Calculated properties

K₂Zn₂Se₃ in C2/c; HSE06; theoretical energy band gap 2.63 eV
orthorhombic perovskite PrGaO₃; HSE06 (remark: 4f levels left out); theoretical energy band gap 5.49 eV
InNb₃O₉ in P2₁/m; r²SCAN; theoretical energy band gap 3.05 eV
CaBe₇Sn₈Sb₁₆ in I4̄; HSEsol; theoretical energy band gap 0.60 eV
Zn₂ScSbO₆ in R3; DD-r2SCANH with spin-orbit coupling; theoretical energy band gap 5.57 eV
Li₂TcF₆ in P4₂/mnm; HSE06; theoretical energy band gap 4.36 eV
AsTeSe₂ in P1; G0W0 with spin-orbit coupling; theoretical energy band gap 1.55 eV
TlAg₇B₂₄O₄₀ in P1; r2SCANh; theoretical energy band gap 3.22 eV
K2AuI in P21/m; r2SCAN+rVV10; theoretical energy band gap 1.44 eV
Ge₅Te₆ in P3̄1c; HSE06; theoretical energy band gap 0.23 eV
La₄Pt₃Te in P6₃/mmc; HSE06; theoretical energy band gap 0.00 eV
In₄AsP₃ in P4̄3m; HSE06; theoretical energy band gap 1.15 eV
LaLu₁₅Zr₁₆O₅₆ in C2; HSE06; theoretical energy band gap 5.75 eV
huanzalaite (MgWO₄); DD-r2SCANH with spin-orbit coupling; theoretical energy band gap 5.86 eV [observed: band gap = 4.06 eV (wolframite, monoclinic)]
HfTi₁₅N₁₆ in Im3̄m; r²SCAN; theoretical energy band gap 0.00 eV
Ba₂₃Sr₈ScO₃₂ in P4/mmm; r2SCAN0; theoretical energy band gap 0.00 eV